First-principles data

Calculations on Rh2NiAg3 [C2/m] with PBEsol yield an average volume per atom of 14.5 Å^3/atom.

With PBEsol, we obtain for AlGaN2 [P3m1] (at 3 GPa) an average volume per atom of 10.8 Å^3/atom.

With SevenNet-0 (machine-learned potential), we obtain for brownmillerite-type Sr2In2O5 (uniaxial strain ε = -1% along [010]) an average volume per atom of 16.1 Å^3/atom. As measured, unstrained Sr2In2O5 (Ima2) has a volume of 15.46 Å³/atom (diffraction).

Calculations on ScCuTe2 [R-3m] with MACE-MPA-0 (machine-learned potential) yield an average volume per atom of 24.5 Å^3/atom.

Calculations on orthorhombic Ca2Sn with PET-OMat-S (machine-learned potential) yield an average volume per atom of 31.7 Å^3/atom.

Calculations on CsRb3P2F10 [Pmm2] with HSE06 yield an average volume per atom of 20.3 Å^3/atom.

Calculations on MnFeSn [Pnma] with r2SCAN yield an average volume per atom of 16.1 Å^3/atom.

With MACE-MPA-0 (machine-learned potential), we obtain for DyCuNiGe2 [I-4m2] (-1.5% uniaxial strain along [100]) an average volume per atom of 16.4 Å^3/atom.

Calculations on SnGeSi4N8 [Pm] with PBEsol yield an average volume per atom of 11.7 Å^3/atom.

Calculations on Li2SrNb2O7 [I4/mmm] with WC yield an average volume per atom of 11.8 Å^3/atom. Experiment gives it a volume of 11.76 Å³/atom (diffraction).

With r2SCAN, we obtain for Ag3InAl2Se6 [I-42d] an average volume per atom of 25.7 Å^3/atom.

Calculations on Sn5Se6 [R-3m] ((0001) in-plane biaxial strain of +2%) with rev-vdW-DF2 yield an average volume per atom of 27.1 Å^3/atom.

With PBEsol, we obtain for BaSn2Te3 [P-3m1] (ordering with P3m1 symmetry, 17% of pairs unlike) an average volume per atom of 34.6 Å^3/atom.

With PET-OMat-S (machine-learned potential), we obtain for Ta2RuN3 [P-6] an average volume per atom of 11.5 Å^3/atom.

With PBEsol, we obtain for Ti3Nb4N7 [R-3m] (1.5 GPa) an average volume per atom of 9.9 Å^3/atom.

With rev-vdW-DF2, we obtain for NbMo3S3Se5 [P3m1] (1 GPa) an average volume per atom of 19.4 Å^3/atom.

With PBEsol, we obtain for KTaO2 [P63/mmc] an average volume per atom of 12.4 Å^3/atom.

Calculations on hexagonal diamond Si [P63/mmc] with PBEsol yield an average volume per atom of 20.0 Å^3/atom. Experimentally, Si (Fd-3m) has a volume of 20.02 Å³/atom (diffraction).

With GFN1-xTB (tight binding), we obtain for Ge4SiC3 [Pmm2] (4 GPa) an average volume per atom of 18.0 Å^3/atom.

Calculations on HfCo5 [F-43m] with HISS yield an average volume per atom of 13.8 Å^3/atom.

With PET-OMat-S (machine-learned potential), we obtain for Rb3NbSeTe3 [R3m] an average volume per atom of 43.8 Å^3/atom.

Calculations on tetragonal Cu2CdGeSe4 ((100) in-plane biaxial strain of -1.5%) with PBEsol+D3(BJ) yield an average volume per atom of 22.1 Å^3/atom.

With PBEsol, we obtain for Pb5S2Te3 [R-3m] an average volume per atom of 30.1 Å^3/atom.

With MACE-MPA-0 (machine-learned potential), we obtain for Fe4CoNi3 [P4mm] ((100) in-plane biaxial strain of +2%) an average volume per atom of 11.8 Å^3/atom.